Simulation summary

Compound & Space group & Case & Theory & Remark & Result & measured \\
\hline
TaCl$_{4}$ & C2/m & - & revPBE+D3 & - & mean atomic volume 24 A^3/atom & volume 24.57 Å³/atom (diffraction) \\
rutile GeO$_{2}$ & - & - & LAK & - & length of lattice vector a 4.439 Å; lattice parameter c 2.892 Å & a = 4.396, c = 2.863 Å (tetragonal) \\
Lu$_{5}$Si$_{3}$ & P6$_{3}$/mcm & - & DFT-LDA & - & formation energy per atom -0.7 eV/atom & - \\
P2Se5 & P21/c & on the r2SCAN+rVV10 structure & G0W0 from r²SCAN & - & calculated lowest direct bandgap 2.32 eV & - \\
Ca$_{3}$Al$_{2}$Si$_{3}$O$_{12}$ garnet & - & - & revTPSS & - & mean atomic volume 10 A^3/atom & volume 10.40 Å³/atom (298 K, diffraction) \\
wolframite-type MnMoO4 & P2/c & - & B3LYP & - & length of lattice vector a 4.832 Å; b lattice parameter 5.871 Å; lattice parameter c 4.977 Å; β 90.54 degrees & - \\
Nowotny–Juza LiZnN & - & - & revPBE+D3 & - & length of lattice vector a 4.819 Å & a = 4.877 Å (C1_b, ordered) \\
tetragonal ZrAl$_{3}$ & - & - & MS2 & - & formation energy per atom -0.5 eV/atom & formation enthalpy -206.4 kJ/mol, or -0.5348 eV/atom (D023 tetragonal (tI16), 298 K, solution calorimetry in liquid Al) \\
NaYbS2 & R-3m & - & GGA-PBE & in its own antiferromagnetic order & magnetization M 0.0 μ_B/atom & saturation moment per atom 0.4 μB (in a saturating field, in the basal plane, high-field magnetization) \\
xenotime YPO$_{4}$ & I4$_{1}$/amd & - & BEEF-vdW & - & formation energy per atom -3.0 eV/atom & - \\
mullite-type BiMn$_{2}$O$_{5}$ & - & - & revTPSS & - & mean atomic volume 12 A^3/atom & volume 11.59 Å³/atom (diffraction) \\
ErFeO3 & Pnma & - & r²SCAN+rVV10 & - & length of lattice vector a 5.565 Å; b lattice parameter 7.525 Å; lattice parameter c 5.194 Å & a = 5.252, b = 5.576, c = 7.579 Å (orthorhombic distorted perovskite, Pbnm setting, diffraction, on the paper's own axes) \\
GdPdBi & F$\bar{4}$3m & - & r²SCANh & - & calculated lowest direct bandgap 0.61 eV & band gap 0.08 eV (polycrystal, Arrhenius slope of high-temperature resistivity) \\
Na$_{2}$Ti$_{3}$O$_{7}$ & P2$_{1}$/m & - & HSE06+D3 & the highest polar mode's & zone-center TO phonon frequency 958 cm^-1 & - \\
LiBH$_{4}$ & Pnma & - & revPBE & it relaxed far from the starting structure & mean atomic volume 10 A^3/atom & - \\
NaCl-type YbSe & - & - & revPBE & - & bulk elastic modulus 45 GPa & bulk modulus 61 GPa (powder, high-pressure X-ray diffraction) \\